DFT results

## AlBAs₂ (I2₁2₁2₁, No. 24), [001] axis strained uniaxially by -1%
DFT (r2SCAN) results
mean atomic volume: 17.9 Å³ per atom

## HgMgSeTe (Pmm2, No. 25)
DFT-PBE results
mean atomic volume: 32.0 Å³ per atom

## HfPtSe₄ (P2/m, No. 10), +2.4% isotropic strain within the (100) plane
PBE+D3(BJ) results
mean atomic volume: 22.9 Å³ per atom

## Cu₂CdGeTe₄ (I-4, No. 82), -0.75% isotropic strain within the (110) plane
DFT-PBE results
mean atomic volume: 29.4 Å³ per atom

## Zn₄SSe₂Te (P3m1, No. 156)
DFT-PBE results
mean atomic volume: 24.4 Å³ per atom

## Pb2HfTiO6 (Pmm2)
DFT-PBEsol results
mean atomic volume: 13.4 Å³ per atom

## RuNiCuAl (P4mm, No. 99), [001] axis strained uniaxially by +2%
WC results
mean atomic volume: 12.2 Å³ per atom

## LaPd2Ge2 (I4/mmm), at 2 GPa
DFT-PBE results
mean atomic volume: 19.5 Å³ per atom

## La₂MnCoSi₂ (P-4m2, No. 115), [110] axis strained uniaxially by +1.2%
DFT-PBEsol results
mean atomic volume: 19.4 Å³ per atom

## TaNbMo2S8 (Pm), -1.2% uniaxial strain along [010]
rVV10 results
mean atomic volume: 19.0 Å³ per atom

## ordered AlAs₀.₇₅Sb₀.₂₅ (Pmm2, No. 25), -1.6% isotropic strain within the (100) plane
GFN1-xTB (tight binding) results
mean atomic volume: 22.1 Å³ per atom

## PbMgZr₂O₆ (R3m, No. 160)
DFT-PBEsol results
mean atomic volume: 14.4 Å³ per atom

## Mg3S2Se (P3m1), at 4 GPa
vdW-DF2 results
mean atomic volume: 23.7 Å³ per atom

## A15 V3Si (Pm-3n)
DFT-PBEsol results
mean atomic volume: 12.6 Å³ per atom
experiment: volume 13.15 Å³/atom (diffraction)

## Mo₃Co (Cmmm, No. 65)
DFT (LDA) results
mean atomic volume: 13.8 Å³ per atom

## ordered AgCl₀.₅Br₀.₅ (Imma, No. 74), +1.2% isotropic strain within the (001) plane
GFN1-xTB (tight binding) results
mean atomic volume: 23.6 Å³ per atom